Computed values

orthorhombic CaTiO₃
functional: Boltzmann equation in r2SCAN
fractional contribution of intermode tunnelling to κph at T = 300 K from the phonon Boltzmann equation in r2SCAN: 41.12 %
κph anisotropy ratio (max/min, 300 K, r2SCAN-BTE): 1.12
smallest principal value of the lattice thermal conductivity tensor at 300 K from the Boltzmann transport equation with r²SCAN: 3.03 W/m-K
r2SCAN Boltzmann-equation mean phonon linewidth relative to frequency at 300 K: 6.28 %
isotropic average of the lattice thermal conductivity at 300 K at the r2SCAN level: 3.19 W/m-K
measured: thermal conductivity 4.06 W/(m K) (polycrystal, 95.2% dense, 320 K, less the electrons' part, laser flash)

MgGa2SiN4 (I-42m), bands: hse06, direction: fastest, kelvin: 300, field: 300, length: 50, height: 1.52
functional: ensemble Monte Carlo (on r2SCAN's valleys corrected by HSE06, with an input set by hand)
remark: with an input chosen by hand
electron peak velocity v_peak: 2.68 10⁷ cm/s
electric field to reach 90% of the maximum electron drift velocity: 240 kV/cm
electric field at peak electron drift velocity: 360 kV/cm
electron drift velocity reduction from E_peak to 2E_peak: 24 %
drift velocity of electrons in an electric field of 300 kV/cm: 2.61 10⁷ cm/s
average carrier energy for electrons under a 300 kV/cm applied field: 0.308 eV

tetragonal La₃SnO₂ (I4/mmm)
functional: r2SCAN
mean atomic volume: 23.8 Å³/atom

monoclinic Mg₆InGa₃ (P2₁/m)
functional: r2SCAN
enthalpy of formation: -0.11 eV atom⁻¹

monoclinic AgZn₂GaSe₂S₂ (Cm)
functional: r2SCAN+rVV10
calculated density: 5.02 g/cm³
energy above the convex hull of competing phases: 66 meV per atom
E_coh: 3.32 eV atom⁻¹

orthorhombic MgMnFe (Amm2), double counting: fixed, bands: r2scan, kelvin: 600, wavelength: 5000
functional: r2SCAN+DMFT at 600 K with a fixed double counting, paramagnetic, from the conductivity under 0.5 eV
effective plasma frequency ωp from the DMFT optical spectral weight below 0.5 eV: 4.08 eV

Cd2SeS (R3m)
functional: HSE06+D3
mean atomic volume: 26.1 Å³/atom

monoclinic Ti(SeO₃)₂ (P2₁/c)
functional: r2SCAN
maximum phonon frequency ω_max at the Gamma point (no NAC): 885 cm⁻¹
fraction of the full-spectrum IR intensity in the strongest line between 770 and 1250 cm⁻¹: 0.00 %
integrated intensity of the strongest infrared band in the 770–1250 cm⁻¹ region: 16 km/mol per formula unit
summed intensity of all IR-active modes within 770–1250 cm⁻¹ per unit volume: 0.11 km/mol per Å³
frequency of the strongest IR mode between 770 and 1250 cm⁻¹: 848 cm⁻¹

hexagonal CrN₂ (P6₃/mmc)
functional: r2SCAN
calculated density: 5.69 g/cm³
energy above the convex hull of competing phases: 235 meV per atom
E_coh: 4.70 eV atom⁻¹

rhombohedral Sc₂GeTe(101̄4) surface (R3̄m)
functional: r2SCAN+rVV10
surface energy γ: 0.82 J/m2

B2 CoBe(110) surface
functional: r2SCAN
work function Φ: 4.91 eV

YAuIn2 (Cmcm), (130) surface
functional: r2SCAN
surface energy γ: 0.84 J/m2

rhombohedral Zn₃BeS₄ (R3m)
functional: HSE06+D3
calculated band gap: 3.92 eV

cubic TaW (Fd3̄m)
functional: Meep, on r2SCAN
image contrast of the mask's dense lines: 90.5 %
mask's best-focus shift between two pitches: 10.2 nm

tetragonal CaCdZn₂S₄ (I4̄2m)
functional: r2SCAN
mean atomic volume: 23.5 Å³/atom

CuCo4InS8 (F-43m)
functional: r2SCAN
mean atomic volume: 16.2 Å³/atom